DFT results

## Zr6N5O [C2/m]
r2SCAN results
smallest interatomic separation: 2.205 Å

## alpha-Sr2CuB2O6
PBEsol+DMFT results
largest screened d-shell local moment in the paramagnetic phase: 0.825 Bohr magnetons
largest instantaneous d-shell magnetic moment: 0.926 Bohr magnetons

## Zr3TiSe8 [#166], freestanding sheet, N = 2 layers
rVV10 results
VBM depth below vacuum: 5.57 eV

## hexagonal Ni3Sn
PBEsol+DMFT results
largest screened d-shell local moment in the paramagnetic phase: 0.092 Bohr magnetons
largest instantaneous d-shell magnetic moment: 0.985 Bohr magnetons
quasiparticle mass enhancement 1/Z: 1.508

## Ba6PtNi (10-10) [#163], t_film = 13.2 Å
r2SCAN results
work function Φ: 2.28 eV

## TaRh2 [#194]
r2SCAN results
a-axis length: 4.390 Å
c: 5.429 Å

## MgCd2S3 (100) [#36], t_film = 12.2 Å
r²SCAN+D3(BJ) results
conduction band minimum below the vacuum level: 3.91 eV

## TiNi2Cu [#59]
r2SCAN results
a-axis length: 4.191 Å
b-axis lattice constant: 5.136 Å
c: 4.384 Å
theoretical density: 8.054 g cm⁻³
average nearest-neighbor distance: 2.487 Å
smallest interatomic separation: 2.475 Å
experiment: a = 5.067, b = 4.216, c = 4.495 Å (on the paper's own axes)